Ga7AlSe7S in P3m1, No. 156, Ga_Se^0 (site 6 of 7), 48-atom host supercell / PBEsol+D3(BJ) (remark: doubtful) / net spin magnetization integrated over the cell: 0.104 μ_B / max. atomic spin moment ms: 0.012 μ_B
TaNb3W3 in Cmcm, No. 63 / DFT (PBEsol) (remark: doubtful: it relaxed to a cell whose proportions differ from the given one's by over 8%) / density of states within about 0.4 eV of the Fermi energy: 0.793 states/eV per atom / energy of mixing ΔE_mix (reference states: Ta4W3 and Nb4W3, both in space group I4/mmm): 1.533 meV/atom
MgMnF4 in C2/c, No. 15 / HSE06 hybrid DFT / theoretical band gap: 5.26 eV
cadmium silicon phosphide chalcopyrite, Na_Cd, substituted fraction x = 1/8 / r2SCAN+D3(BJ)-ATM / substitution energy E_sub: 1.08 eV
MnSn2O2Cl2 in C2/m, No. 12, 2D form, 1L nanosheet / HSEsol (remark: not the ground state) / electron affinity (EA): 3.26 eV
Fe4CoPt3 in I4/mmm, No. 139 / HSE06 hybrid DFT / theoretical band gap: 0.00 eV
MnGaGe in P4/nmm, No. 129, Pt_Ga, substituted fraction x = 1/8 / DFT (PBEsol) / density of states within about 0.4 eV of the Fermi energy: 0.525 states/eV per atom / spin polarization P close to the Fermi level: -24.05 % / net spin magnetization integrated over the cell: 15.01 μ_B / max. atomic spin moment ms: 2.005 μ_B
MgCdSe2 in Cm, No. 8 / r2SCAN meta-GGA / theoretical minimum direct band gap: 2.036 eV
Hf2TaGe6 in C222, neutral Hf vacancy, 36-atom cell, from the pure elements / optPBE-vdW (remark: doubtful: it includes the strain energy of another functional's geometry) / defect formation enthalpy ΔHf: 3.03 eV
Fe2IrZn in Cmmm, No. 65, Ir_Zn^0, 32-atom host supercell / DFT (PBEsol) / average displacement of first-nearest-neighbor atoms away from the defect site: -0.003 Å / maximum displacement of a host atom from its unrelaxed position: 0.020 Å
Zr5Ge3N in P6_3/mcm, No. 193, P_N, substituted fraction x = 1/4 / r2SCAN+SOC / density of states within about 0.4 eV of the Fermi energy: 0.427 states/eV per atom
Co3Ni2O8 in C2/m, No. 12, (1 0 0) surface, 8.9 Å thick / DFT (PBEsol) / density of states within about 0.2 eV of the Fermi energy: 0.583 states/eV per atom / spin polarization P close to the Fermi level: 64.14 % / max. atomic spin moment ms: 0.882 μ_B
Sr2Cu4GeP3 in P-4m2, No. 115, Sb_P (4-fold site), substituted fraction x = 1/12 / r2SCAN meta-GGA / substitution energy E_sub: 0.37 eV
Ti2Pt9In in P4/mmm, No. 123, W_Ti, substituted fraction x = 1/4 / TM / density of states within about 0.4 eV of the Fermi energy: 0.523 states/eV per atom
Nb6Zn7 in R-3m, No. 166, Ta_Nb (15-fold site), substituted fraction x = 1/24 / DFT (PBEsol) / density of states within about 0.4 eV of the Fermi energy: 0.667 states/eV per atom
MgCd4Se5 in Cm, No. 8, (0 1 0) surface, 8.6 Å thick / DFT (PBEsol) / theoretical band gap: 1.60 eV
Ti6Si3N2 in C2/m, No. 12 / r2SCAN meta-GGA / density of states within about 0.4 eV of the Fermi energy: 0.579 states/eV per atom
Rb4KF5 in I4/m, No. 87 / HSE06 hybrid DFT / theoretical minimum direct band gap: 7.625 eV
ZrAg2 in I4/mmm, (100) surface, 7.0 Å film / MEAM (force field) / surface energy γ: 1.61 J/m²
hexagonal GST-147, W_Sb (site 2 of 2), substituted fraction x = 1/16 / r2SCAN+rVV10 / a-axis length: 4.258 Å / lattice constant c: 24.04 Å / ⟨d⟩ from the doped site to its 6 NNs: 2.818 Å / ΔV_atom/V_atom: -0.769 %
Co3B (tricobalt boride) in Pnma, No. 62 / r2SCAN meta-GGA / volumetric mass density: 8.433 g/cm^3 / mean nearest-neighbour distance: 2.026 Å / a-axis length: 5.119 Å / unit-cell parameter b: 6.563 Å / lattice constant c: 4.398 Å / mean nearest-neighbour (NN) distance of cobalt for a coordination number of 2: 2.034 Å [measured: density 8.131 g/cm³ (X-ray), a = 5.221, b = 6.631, c = 4.408 Å (diffraction, on the paper's own axes)]
ZrNiGa in P-62m, No. 189 / r2SCAN+SOC / density of states within about 0.2 eV of the Fermi energy: 0.335 states/eV per atom
Na2CuAs in Cmcm, No. 63, V_Cu^0, relative to the pure elements, supercell of 32 atoms / SCAN+rVV10 (remark: doubtful: it includes the strain energy of another functional's geometry) / defect formation enthalpy ΔHf: 1.04 eV
ScZr4N5 in I4/m, No. 87, (1 1 0) surface, 15.2 Å thick / r2SCAN meta-GGA / surface energy γ: 2.35 J/m²
Zr3C2 in R-3m, (11-20) surface, 9.9 Å film / r2SCAN meta-GGA / surface energy γ: 2.66 J/m²
BaAu2Sn in R-3m, No. 166, (11-20) surface, 11.9 Å thick / rMS-RPBEl / theoretical band gap: 0.00 eV
Hf2VS3Se3 in P1, No. 1 / DFT-LDA / density of states within about 0.4 eV of the Fermi energy: 0.459 states/eV per atom / spin polarization P close to the Fermi level: 67.44 % / max. atomic spin moment ms: 1.097 μ_B
Hf6MnSn2 in P-62m, No. 189, Bi_Sn, substituted fraction x = 1/6 / PET-OMAD-S (machine-learned potential) / substitution energy E_sub: 0.50 eV
ScZr2Au6 in C2/m, No. 12, (0 1 0) surface, 7.7 Å thick / r2SCAN meta-GGA / surface energy γ: 1.04 J/m²
MgVI4 in R-3m, No. 166, Sr_Mg, substituted fraction x = 1/4 / DFT-LDA / net spin magnetization integrated over the cell: 12 μ_B / max. atomic spin moment ms: 2.854 μ_B
Mg7Sc in I4/mmm, neutral Sc-on-Mg antisite (next to 10 Mg and 2 Sc), 72-atom cell, Mg-rich / r2SCAN+rVV10 / defect formation enthalpy ΔHf: 0.38 eV
Cu2RuPtZn in C2, No. 5 / r2SCAN meta-GGA / mean atomic volume: 13.2 A^3/atom